Computed values

Ca2SiO4 in Imma by Boltzmann equation in r²SCAN => share of the lattice thermal conductivity that is tunnelling between modes at 300 K by the Boltzmann equation in r2SCAN 10.77 %, ratio of the best direction's lattice thermal conductivity to the worst's at 300 K by the Boltzmann equation in r2SCAN 1.51, lattice thermal conductivity in its worst direction at 300 K by the Boltzmann equation in r2SCAN 5.19 W/(m K), mean width of the phonons, as a share of their frequency, at 300 K by the Boltzmann equation in r2SCAN 1.70 %, mean lattice thermal conductivity in r2SCAN at 300 K 6.3 W/(m K)
CuGaTeS in Cc by Boltzmann equation in r²SCAN => share of the lattice thermal conductivity that is tunnelling between modes at 300 K by the Boltzmann equation in r2SCAN 0.96 %, ratio of the lattice thermal conductivity in r2SCAN at 300 K in the best direction to that in the worst 1.27, lattice thermal conductivity in r2SCAN at 300 K in the worst direction 7.06 W/(m K), mean width of the phonons, as a share of their frequency, in r2SCAN at 300 K 1.9 %, mean lattice thermal conductivity at 300 K by the Boltzmann equation in r2SCAN 8.02 W/(m K)
ZrCoBi in F-43m by Boltzmann equation in r²SCAN => share of the lattice thermal conductivity that is tunnelling between modes at 300 K by the Boltzmann equation in r2SCAN 0.48 %, ratio of the best direction's lattice thermal conductivity to the worst's at 300 K by the Boltzmann equation in r2SCAN 1.00, lattice thermal conductivity in its worst direction at 300 K by the Boltzmann equation in r2SCAN 17.20 W/(m K), mean width of the phonons, as a share of their frequency, in r2SCAN at 300 K 0.5 %, mean lattice thermal conductivity in r2SCAN at 300 K 17.2 W/(m K) [experiment: thermal conductivity = 16.2 W/(m K) (polycrystal, 98.1% dense, 295 K, less the electrons' part, laser flash)]
Cu$_2$CdSiTe$_2$S$_2$ in C2 by Boltzmann equation in r²SCAN => share of the lattice thermal conductivity that is tunnelling between modes at 300 K by the Boltzmann equation in r2SCAN 1.93 %, ratio of the best direction's lattice thermal conductivity to the worst's at 300 K by the Boltzmann equation in r2SCAN 1.12, lattice thermal conductivity in its worst direction at 300 K by the Boltzmann equation in r2SCAN 3.46 W/(m K), mean width of the phonons, as a share of their frequency, at 300 K by the Boltzmann equation in r2SCAN 2.71 %, mean lattice thermal conductivity at 300 K by the Boltzmann equation in r2SCAN 3.73 W/(m K)
CrPSe2S2 in C2/m by Boltzmann equation in r²SCAN+rVV10 => share of the lattice thermal conductivity that is tunnelling between modes at 300 K by the Boltzmann equation in r2SCAN 1.35 %, mean width of the phonons, as a share of their frequency, at 300 K by the Boltzmann equation in r2SCAN 0.83 %
Hg$_2$Ge$_2$AsP$_3$ in C2 by Boltzmann equation in r²SCAN => share of the lattice thermal conductivity that is tunnelling between modes at 300 K by the Boltzmann equation in r2SCAN 2.73 %, mean width of the phonons, as a share of their frequency, at 300 K by the Boltzmann equation in r2SCAN 1.49 %
CsTe$_4$Se$_2$ in P1 by Boltzmann equation in r²SCAN+rVV10 => share of the lattice thermal conductivity that is tunnelling between modes at 300 K by the Boltzmann equation in r2SCAN 50.00 %, ratio of the best direction's lattice thermal conductivity to the worst's at 300 K by the Boltzmann equation in r2SCAN 1.45, lattice thermal conductivity in its worst direction at 300 K by the Boltzmann equation in r2SCAN 0.20 W/(m K), mean width of the phonons, as a share of their frequency, at 300 K by the Boltzmann equation in r2SCAN 7.50 %, mean lattice thermal conductivity at 300 K by the Boltzmann equation in r2SCAN 0.24 W/(m K)
SrAu$_2$O$_4$ in I4$_1$/a by Boltzmann equation in r²SCAN => share of the lattice thermal conductivity that is tunnelling between modes at 300 K by the Boltzmann equation in r2SCAN 1.43 %, ratio of the best direction's lattice thermal conductivity to the worst's at 300 K by the Boltzmann equation in r2SCAN 1.23, lattice thermal conductivity in its worst direction at 300 K by the Boltzmann equation in r2SCAN 13.68 W/(m K), mean width of the phonons, as a share of their frequency, at 300 K by the Boltzmann equation in r2SCAN 0.93 %, mean lattice thermal conductivity in r2SCAN at 300 K 14.73 W/(m K)
yttrium heptatantalate in P-6c2 by Boltzmann equation in r²SCAN => share of the lattice thermal conductivity that is tunnelling between modes at 300 K by the Boltzmann equation in r2SCAN 32.09 %, mean width of the phonons, as a share of their frequency, at 300 K by the Boltzmann equation in r2SCAN 4.36 %
Hf$_3$PtN in Cmcm by Boltzmann equation in r²SCAN => share of the lattice thermal conductivity that is tunnelling between modes at 300 K by the Boltzmann equation in r2SCAN 1.80 %, mean width of the phonons, as a share of their frequency, at 300 K by the Boltzmann equation in r2SCAN 0.75 %
AgCdGaTe3 in Cm by Boltzmann equation in r²SCAN+rVV10 => share of the lattice thermal conductivity that is tunnelling between modes at 300 K by the Boltzmann equation in r2SCAN 4.38 %, ratio of the best direction's lattice thermal conductivity to the worst's at 300 K by the Boltzmann equation in r2SCAN 1.32, lattice thermal conductivity in its worst direction at 300 K by the Boltzmann equation in r2SCAN 1.42 W/(m K), mean width of the phonons, as a share of their frequency, at 300 K by the Boltzmann equation in r2SCAN 3.45 %, mean lattice thermal conductivity in r2SCAN with dispersion forces at 300 K 1.6 W/(m K)
α′-gallium sesquisulfide in Cc by Boltzmann equation in r²SCAN => share of the lattice thermal conductivity that is tunnelling between modes at 300 K by the Boltzmann equation in r2SCAN 1.00 %, ratio of the best direction's lattice thermal conductivity to the worst's at 300 K by the Boltzmann equation in r2SCAN 1.68, lattice thermal conductivity in its worst direction at 300 K by the Boltzmann equation in r2SCAN 6.38 W/(m K), mean width of the phonons, as a share of their frequency, at 300 K by the Boltzmann equation in r2SCAN 1.00 %, mean lattice thermal conductivity at 300 K by the Boltzmann equation in r2SCAN 7.95 W/(m K)
Rb$_2$SiS$_3$ in C2/m by Boltzmann equation in r²SCAN => share of the lattice thermal conductivity that is tunnelling between modes at 300 K by the Boltzmann equation in r2SCAN 22.69 %, ratio of the best direction's lattice thermal conductivity to the worst's at 300 K by the Boltzmann equation in r2SCAN 1.40, lattice thermal conductivity in its worst direction at 300 K by the Boltzmann equation in r2SCAN 0.53 W/(m K), mean width of the phonons, as a share of their frequency, at 300 K by the Boltzmann equation in r2SCAN 6.25 %, mean lattice thermal conductivity at 300 K by the Boltzmann equation in r2SCAN 0.63 W/(m K)
Y3AlO6 in Cmc21 by Boltzmann equation in r²SCAN => share of the lattice thermal conductivity that is tunnelling between modes at 300 K by the Boltzmann equation in r2SCAN 8.48 %, mean width of the phonons, as a share of their frequency, at 300 K by the Boltzmann equation in r2SCAN 1.81 %, mean lattice thermal conductivity in r2SCAN at 300 K 5.3 W/(m K)
Cd4MnTe5 in I-4 by Boltzmann equation in r²SCAN => share of the lattice thermal conductivity that is tunnelling between modes at 300 K by the Boltzmann equation in r2SCAN 2.06 %, mean width of the phonons, as a share of their frequency, at 300 K by the Boltzmann equation in r2SCAN 2.12 %
beta-magnesium silicide by Boltzmann equation in r²SCAN => share of the lattice thermal conductivity that is tunnelling between modes at 300 K by the Boltzmann equation in r2SCAN 1.04 %, ratio of the best direction's lattice thermal conductivity to the worst's at 300 K by the Boltzmann equation in r2SCAN 1.00, lattice thermal conductivity in its worst direction at 300 K by the Boltzmann equation in r2SCAN 12.46 W/(m K), mean width of the phonons, as a share of their frequency, at 300 K by the Boltzmann equation in r2SCAN 1.39 %, mean lattice thermal conductivity at 300 K by the Boltzmann equation in r2SCAN 12.46 W/(m K) [experiment: thermal conductivity = 7.78 W/(m K) (300 K)]
Mg$_3$MoN$_4$ in Pmn2$_1$ by Boltzmann equation in r²SCAN+rVV10 => share of the lattice thermal conductivity that is tunnelling between modes at 300 K by the Boltzmann equation in r2SCAN 0.69 %, ratio of the best direction's lattice thermal conductivity to the worst's at 300 K by the Boltzmann equation in r2SCAN 1.30, lattice thermal conductivity in its worst direction at 300 K by the Boltzmann equation in r2SCAN 33.54 W/(m K), mean width of the phonons, as a share of their frequency, at 300 K by the Boltzmann equation in r2SCAN 0.62 %, mean lattice thermal conductivity in r2SCAN with dispersion forces at 300 K 39.6 W/(m K)
Al$_2$GeTe in I-42d by Boltzmann equation in r²SCAN+rVV10 => share of the lattice thermal conductivity that is tunnelling between modes at 300 K by the Boltzmann equation in r2SCAN 0.65 %, ratio of the best direction's lattice thermal conductivity to the worst's at 300 K by the Boltzmann equation in r2SCAN 1.09, lattice thermal conductivity in its worst direction at 300 K by the Boltzmann equation in r2SCAN 21.50 W/(m K), mean width of the phonons, as a share of their frequency, at 300 K by the Boltzmann equation in r2SCAN 0.72 %, mean lattice thermal conductivity in r2SCAN with dispersion forces at 300 K 22.8 W/(m K)
potassium metaborate in R-3c by Boltzmann equation in r²SCAN => share of the lattice thermal conductivity that is tunnelling between modes at 300 K by the Boltzmann equation in r2SCAN 33.23 %, ratio of the best direction's lattice thermal conductivity to the worst's at 300 K by the Boltzmann equation in r2SCAN 1.36, lattice thermal conductivity in its worst direction at 300 K by the Boltzmann equation in r2SCAN 0.83 W/(m K), mean width of the phonons, as a share of their frequency, at 300 K by the Boltzmann equation in r2SCAN 4.74 %, mean lattice thermal conductivity in r2SCAN at 300 K 1.03 W/(m K)
chernovite-(Y) (yttrium arsenate) by Boltzmann equation in r²SCAN => share of the lattice thermal conductivity that is tunnelling between modes at 300 K by the Boltzmann equation in r2SCAN 3.33 %, ratio of the best direction's lattice thermal conductivity to the worst's at 300 K by the Boltzmann equation in r2SCAN 1.62, lattice thermal conductivity in its worst direction at 300 K by the Boltzmann equation in r2SCAN 11.11 W/(m K), mean width of the phonons, as a share of their frequency, in r2SCAN at 300 K 1.2 %, mean lattice thermal conductivity in r2SCAN at 300 K 13.4 W/(m K)
Mg2ZnSe2S in Cmc21 by Boltzmann equation in r²SCAN => share of the lattice thermal conductivity that is tunnelling between modes at 300 K by the Boltzmann equation in r2SCAN 1.27 %, ratio of the lattice thermal conductivity in r2SCAN at 300 K in the best direction to that in the worst 1.13, lattice thermal conductivity in r2SCAN at 300 K in the worst direction 9.84 W/(m K), mean width of the phonons, as a share of their frequency, in r2SCAN at 300 K 1.1 %, mean lattice thermal conductivity at 300 K by the Boltzmann equation in r2SCAN 10.61 W/(m K)
dimagnesium carbide in Fm-3m by Boltzmann equation in r²SCAN => share of the lattice thermal conductivity that is tunnelling between modes at 300 K by the Boltzmann equation in r2SCAN 3.00 %, ratio of the best direction's lattice thermal conductivity to the worst's at 300 K by the Boltzmann equation in r2SCAN 1.00, lattice thermal conductivity in its worst direction at 300 K by the Boltzmann equation in r2SCAN 30.70 W/(m K), mean width of the phonons, as a share of their frequency, at 300 K by the Boltzmann equation in r2SCAN 2.70 %, mean lattice thermal conductivity in r2SCAN at 300 K 30.7 W/(m K)
MgSnO3 in R3c by Boltzmann equation in r²SCAN => share of the lattice thermal conductivity that is tunnelling between modes at 300 K by the Boltzmann equation in r2SCAN 1.00 %, ratio of the best direction's lattice thermal conductivity to the worst's at 300 K by the Boltzmann equation in r2SCAN 1.24, lattice thermal conductivity in r2SCAN at 300 K in the worst direction 16.56 W/(m K), mean width of the phonons, as a share of their frequency, at 300 K by the Boltzmann equation in r2SCAN 1.00 %, mean lattice thermal conductivity at 300 K by the Boltzmann equation in r2SCAN 17.86 W/(m K) [experiment: MgSnO3 (phase not stated): thermal conductivity = 0.0808 W/(cm K) (321.7 K, bulk density 5.18 g/cm3, water absorption 0.26%)]
orthorhombic lanthanum gallate by Boltzmann equation in r²SCAN => share of the lattice thermal conductivity that is tunnelling between modes at 300 K by the Boltzmann equation in r2SCAN 12.57 %, ratio of the best direction's lattice thermal conductivity to the worst's at 300 K by the Boltzmann equation in r2SCAN 1.41, lattice thermal conductivity in r2SCAN at 300 K in the worst direction 3.87 W/(m K), mean width of the phonons, as a share of their frequency, at 300 K by the Boltzmann equation in r2SCAN 3.04 %, mean lattice thermal conductivity at 300 K by the Boltzmann equation in r2SCAN 4.76 W/(m K)
antiperovskite Ca$_3$SnO in Pm-3m by Boltzmann equation in r²SCAN => share of the lattice thermal conductivity that is tunnelling between modes at 300 K by the Boltzmann equation in r2SCAN 3.77 %, ratio of the best direction's lattice thermal conductivity to the worst's at 300 K by the Boltzmann equation in r2SCAN 1.00, lattice thermal conductivity in its worst direction at 300 K by the Boltzmann equation in r2SCAN 6.97 W/(m K), mean width of the phonons, as a share of their frequency, at 300 K by the Boltzmann equation in r2SCAN 1.46 %, mean lattice thermal conductivity in r2SCAN at 300 K 6.97 W/(m K) [experiment: Ca3SnO (Pm-3m): thermal conductivity = 1.7 W/(m K) (polycrystal, doped, 290 K, four-contact measurement)]
cuprite (copper(I) oxide) by Boltzmann equation in r²SCAN+rVV10 => share of the lattice thermal conductivity that is tunnelling between modes at 300 K by the Boltzmann equation in r2SCAN 6.95 %, ratio of the best direction's lattice thermal conductivity to the worst's at 300 K by the Boltzmann equation in r2SCAN 1.00, lattice thermal conductivity in its worst direction at 300 K by the Boltzmann equation in r2SCAN 3.48 W/(m K), mean width of the phonons, as a share of their frequency, at 300 K by the Boltzmann equation in r2SCAN 4.10 %, mean lattice thermal conductivity in r2SCAN with dispersion forces at 300 K 3.48 W/(m K) [experiment: thermal conductivity = 5.6 W/(m K) (single crystal, 300 K)]
SrMg2As2 in P-3m1 by Boltzmann equation in r²SCAN => share of the lattice thermal conductivity that is tunnelling between modes at 300 K by the Boltzmann equation in r2SCAN 0.85 %, ratio of the best direction's lattice thermal conductivity to the worst's at 300 K by the Boltzmann equation in r2SCAN 1.09, lattice thermal conductivity in its worst direction at 300 K by the Boltzmann equation in r2SCAN 7.65 W/(m K), mean width of the phonons, as a share of their frequency, in r2SCAN at 300 K 0.9 %, mean lattice thermal conductivity at 300 K by the Boltzmann equation in r2SCAN 8.08 W/(m K)
β-Ge3N4 in P63/m by Boltzmann equation in r²SCAN => share of the lattice thermal conductivity that is tunnelling between modes at 300 K by the Boltzmann equation in r2SCAN 0.00 %, ratio of the best direction's lattice thermal conductivity to the worst's at 300 K by the Boltzmann equation in r2SCAN 2.68, lattice thermal conductivity in its worst direction at 300 K by the Boltzmann equation in r2SCAN 38.96 W/(m K), mean width of the phonons, as a share of their frequency, in r2SCAN at 300 K 0.2 %, mean lattice thermal conductivity in r2SCAN at 300 K 60.74 W/(m K)
Mg$_2$GaPN$_4$ in Pmn2$_1$ by Boltzmann equation in r²SCAN => share of the lattice thermal conductivity that is tunnelling between modes at 300 K by the Boltzmann equation in r2SCAN 0.49 %, ratio of the best direction's lattice thermal conductivity to the worst's at 300 K by the Boltzmann equation in r2SCAN 1.53, lattice thermal conductivity in its worst direction at 300 K by the Boltzmann equation in r2SCAN 33.08 W/(m K), mean width of the phonons, as a share of their frequency, at 300 K by the Boltzmann equation in r2SCAN 0.56 %, mean lattice thermal conductivity at 300 K by the Boltzmann equation in r2SCAN 43.44 W/(m K), mean lattice thermal conductivity in r2SCAN at 300 K in grains of 20 nm 7.4 W/(m K)
AgAlTe2 in I-42d by Boltzmann equation in r²SCAN+rVV10 => share of the lattice thermal conductivity that is tunnelling between modes at 300 K by the Boltzmann equation in r2SCAN 5.56 %, ratio of the best direction's lattice thermal conductivity to the worst's at 300 K by the Boltzmann equation in r2SCAN 1.10, lattice thermal conductivity in its worst direction at 300 K by the Boltzmann equation in r2SCAN 1.44 W/(m K), mean width of the phonons, as a share of their frequency, at 300 K by the Boltzmann equation in r2SCAN 2.72 %, mean lattice thermal conductivity at 300 K by the Boltzmann equation in r2SCAN 1.53 W/(m K)
stannite-type Cu$_2$HgGeTe$_4$ by Boltzmann equation in r²SCAN+rVV10 => share of the lattice thermal conductivity that is tunnelling between modes at 300 K by the Boltzmann equation in r2SCAN 3.00 %, mean width of the phonons, as a share of their frequency, at 300 K by the Boltzmann equation in r2SCAN 2.13 %
CuMn4GaS8 in F-43m by Boltzmann equation in r²SCAN => share of the lattice thermal conductivity that is tunnelling between modes at 300 K by the Boltzmann equation in r2SCAN 6.00 %, mean width of the phonons, as a share of their frequency, at 300 K by the Boltzmann equation in r2SCAN 2.30 %